Simulation summary

DFT (PBE) run on Ni2PAsS2 in P21 finished: volume = 14.9 Å³ per atom
MACE-MPA-0 (machine-learned potential) run on NaLaHf2O6 in Cmmm finished: shear modulus (Hill average) = 88.84 GPa, Young's modulus (Hill average) = 224.6 GPa, Poisson's ratio (Hill average) = 0.264, longitudinal speed of sound in a polycrystal = 6.053 km/s, transverse speed of sound in a polycrystal = 3.426 km/s, elastic Debye temperature = 476.5 K
DFT (r2SCAN) run on Sc2YAlO6 in R3 finished: calculated smallest direct gap = 4.989 eV
GW (G0W0 from PBE) run on KLaHf2O6 in P4/mmm, at 6 GPa finished: calculated smallest direct gap = 5.239 eV
DFT (PBEsol) run on FeB-type TiSi in Pnma finished: elastic Debye temperature = 667.1 K
DFT (PBEsol) run on LuGdO3 in P3m1 finished: volume = 13.0 Å³ per atom
DFT (PBE) run on SnGeSi in Pmm2, +1.5% uniaxial strain along [001], other dimensions held finished: density of states within about 0.4 eV of the Fermi level = 0.096 states/eV per atom
r2SCAN+rVV10 run on Sr2HfSnO6 in P4/mbm (remark: doubtful: it includes the strain energy of another functional's geometry) finished: energy of formation = -3.22 eV per atom
DFT (PBE) run on LaF3 in Pm-3m finished: volume = 25.7 Å³ per atom [observed: LaF3 (P-3c1): volume 13.69 Å³/atom (diffraction)]
DFT (PBEsol) run on Mg2BVO6 in R3 finished: mean electron mass = 2.85 electron masses
SCAN run on ordered Sc0.75Al0.25N in Pm, -2% biaxial strain in the (010) plane (remark: doubtful: it includes the strain energy of another functional's geometry) finished: energy relative to the unstrained cell = 3.536 meV/atom
WC run on fcc Ir in Fm-3m finished: volume = 14.1 Å³ per atom [observed: volume 14.15 Å³/atom (diffraction)]